Calculated properties

MgZn3O4 in Amm2, (010) surface, 7.9 Å film | LDA (remark: doubtful: the gap is so narrow that the bands may be crossed or inverted) | calculated minimum vertical band gap 0.081 eV [experiment: MgZn3O4 (alloy, P63mc): band gap = 3.83 eV (film, optical absorption)]
cubic NaKSe in F-43m, cubic, P_Se, 1 in every 8 substituted | PBE | calculated largest gap near EF 1.198 eV | calculated occupied-unoccupied gap 0.000 eV
CdZnO2 in P3m1, (11-20) surface, 5.1 Å film | PBEsol | surface energy per unit area 0.82 J m-2
monoclinic AsSbS3 in C2/m, monoclinic | LDA | Voigt–Reuss–Hill shear modulus 15.70 GPa | Young's modulus E in the Hill approximation 40.41 GPa | maximum zone-centre phonon frequency ω_max of the modelled cell 334.2 1/cm | Hill-averaged Poisson ratio 0.287
ScCu2N2Cl in P-6m2, neutral Cl-on-N antisite, 24-atom cell, from the pure elements | r²SCAN (remark: doubtful: it includes the strain energy of another functional's geometry) | defect formation energy -1.94 eV
HfZrS2Se2 in Cm | optB88-vdW | V/N 24.2 Å^3/atom
orthorhombic NbZrHf2N4 in Cmmm, orthorhombic, C_i^{0}, periodic cell with 32 atoms | rev-vdW-DF2 | D(E) averaged from about 0.4 eV below to about 0.4 eV above EF 0.320 states/eV per atom
trigonal Ti3LiS6 in P-3m1, trigonal | PBEsol | D(E) averaged from about 0.4 eV below to about 0.4 eV above EF 0.348 states/eV per atom
CaBr2, V_Br^{0} in a sheet, bromine-rich, 36 atoms/cell | PBE+D3(BJ) (remark: doubtful: it includes the strain energy of another functional's geometry) | defect formation energy 4.43 eV
monoclinic NiCo3Si2 in Pm, monoclinic | LDA (remark: doubtful: it includes the strain energy of another functional's geometry) | ΔEf -0.48 eV/atom
monoclinic ordered SnS0.5Te0.5(0 1 0) in Cm, monoclinic, film 4.3 angstroms in thickness | HSE06@PBE | ionization energy 5.09 eV
ZrWC2 in P-6m2, (11-20) surface, 7.6 Å film | PBE (remark: doubtful: it includes the strain energy of another functional's geometry) | surface energy per unit area 2.45 J m-2
hexagonal AlN in P-6m2, hexagonal, 2D sheet, 1 layer thick | PET-OMat-S (machine-learned potential) (remark: doubtful: it includes the strain energy of another functional's geometry) | ΔEf -0.94 eV/atom
monoclinic ordered In0.2Al0.6Ga0.2Sb in Pm, monoclinic | PET-OMat-S (machine-learned potential) | Voigt–Reuss–Hill shear modulus 24.87 GPa | Young's modulus E in the Hill approximation 62.72 GPa | maximum zone-centre phonon frequency ω_max of the modelled cell 312.3 1/cm | alloy formation enthalpy from the R3m parent compounds InGa4Sb5 and InAl4Sb5 0.726 meV atom⁻¹ | Hill-averaged Poisson ratio 0.261 | empirically estimated Vickers hardness 3.755 GPa
trigonal ordered Ge0.25Si0.75 in P3m1, trigonal, V_Si^{0} (next to 4 Si), periodic cell with 72 atoms | r²SCAN | calculated occupied-unoccupied gap 0.000 eV
GaTe, Te_Ga^{0} in a sheet, periodic cell with 36 atoms | PBE+D3 (remark: doubtful) | workfunction 4.46 eV
tetragonal PbYPS(1 1 0) in P4/mmm, tetragonal, film 8.7 angstroms in thickness | rev-vdW-DF2 (remark: doubtful: it includes the strain energy of another functional's geometry) | surface energy per unit area 0.66 J m-2
trigonal ordered Ga0.5Al0.5N in P3m1, trigonal, V_N^{0} (site 4 of 6), periodic cell with 48 atoms | PBEsol | mean radial shift ⟨Δr⟩ of the defect's first neighbours (negative if inward) -0.075 Å | largest displacement of a host atom 0.077 Å
triclinic TiBr3 in P-1, triclinic, 2D sheet, 1 layer thick | PBE+D3(BJ) | workfunction 4.92 eV
monoclinic ordered YGa0.5Al0.5N2 in P2/m, monoclinic, Ti_Ga, 1 in every 4 substituted | PBE | calculated largest gap near EF 0.453 eV | calculated occupied-unoccupied gap 0.000 eV
CoNiSi2 in Pmn21, (010) surface, 15.4 Å film | WC | D(E) averaged from about 0.2 eV below to about 0.2 eV above EF 0.579 states/eV per atom
orthorhombic ZnMg5O6(0 1 0) in Cmmm, orthorhombic, film 12.7 angstroms in thickness | HSE06 | electron affinity 1.58 eV
trigonal MoHfC in P3m1, trigonal | PET-OMat-S (machine-learned potential) (remark: without LO-TO splitting) | highest optical phonon frequency at Γ 615 1/cm
ScAlN2 in Pmmn, (010) surface, 8.7 Å film | HSE06 | electron affinity 2.26 eV
tetragonal IrAl2 in P4/mmm, tetragonal, Ag_Ir, 1 in every 8 substituted | PBEsol (remark: doubtful: it includes the strain energy of another functional's geometry) | substitutional energy 2.71 eV
rhombohedral SnPbSTe(11-20) in R3m, rhombohedral, film 8.8 angstroms in thickness | PBE | calculated minimum vertical band gap 1.107 eV
monoclinic ordered W0.5Mo0.5S0.5Se1.5 in Cm, monoclinic, 2D sheet, layer count 2 | PBE+D3(BJ) | ionization energy 5.31 eV
trigonal ZnAgLaAs2 in P3m1, trigonal | HSE06@PBE | calculated minimum vertical band gap 0.673 eV
tetragonal SnZnLu6C2 in P4/mmm, tetragonal, Si_C, 1 in every 6 substituted | PBEsol (remark: doubtful) | substitutional energy 2.58 eV
Ca3GeO in Imma | PBEsol | lattice parameter a 6.600 Å | length of lattice vector b 9.334 Å | unit cell dimension c 6.623 Å | mass density 3.400 g/cm^3 | mean nearest-neighbour distance 2.489 Å | average nearest-neighbor distance around O (CN = 6) 2.345 Å [experiment: a = 6.676, b = 9.441, c = 6.676 Å (single crystal, 100 K, single-crystal XRD, on the paper's own axes)]
orthorhombic Zn2CdS2Se(1 0 0) in Imm2, orthorhombic, film 7.9 angstroms in thickness | PBEsol | ionization energy 5.84 eV
hexagonal CuCaP(11-20) in P63/mmc, hexagonal, film 6.1 angstroms in thickness | revPBE+D3(BJ) | surface energy per unit area 1.85 J m-2